1. Ga2NAs in P3m1: PBE density of states within about 0.2 eV of the Fermi level 0.142 states/eV per atom
2. lead(II) oxide, two-dimensional (2D) nanosheet, at the lattice parameters of SnO: LDA electron affinity 1.9 eV
3. zinc-blende cadmium selenide in F-43m, no. 216: PBEsol shear modulus (Hill average) 15.35 GPa, Young's modulus (Hill average) 41.93 GPa, elastic constant C11 63.64 GPa, elastic constant C12 46.32 GPa, elastic constant C44 22.50 GPa [expt.: CdSe (F-43m): Young's modulus = 53 GPa (film, on GaSb (211)B substrate, nanoindentation); CdSe (P63mc): shear modulus = 15.3 GPa]
4. Pb4S2SeTe, sheet: PBE hole mass (harmonic mean over directions) 0.309 m_e
5. Ni2AsSb in P-6m2, at 8 GPa: PBE density of states within about 0.2 eV of the Fermi level 0.458 states/eV per atom, mean Fermi velocity 6.214 10⁵ m/s
6. HgSnCO in R3m, no. 160: PBE+D3 lowest optical phonon at the zone centre (negative if imaginary) 36.16 cm⁻¹
7. Cu2MnSn in Cmcm, -0.75% biaxial strain in the (100) plane: PET-OMat-S (machine-learned potential) volume 15 Å³/atom [expt.: unstrained Cu2MnSn (Fm-3m): volume = 14.72 Å³/atom (diffraction)]
8. ordered Mg0.375Cd0.625Te in Pm, no. 6: PBE hole mass (harmonic mean over directions) 0.246 m_e, energy relative to the Amm2 order with 54% unlike pairs -0.174 meV/atom
9. YAl3N4 in Cm, no. 8: PBE0@PBE computed smallest direct gap 4.785 eV
10. AuVO2 in R-3m, no. 166: PBE (remark: doubtful) largest spin moment on one atom 1.001 μB
11. La2AgZnSb4 in P-4m2, no. 115, (001) plane strained biaxially by -2%: PBE density of states within about 0.2 eV of the Fermi level 0.222 states/eV per atom, energy relative to the unstrained cell 7.445 meV/atom, mean in-plane stress, positive in tension -2.216 GPa
12. MoCrS2Se2 in P3m1, no. 156: rev-vdW-DF2 volume 18 Å³/atom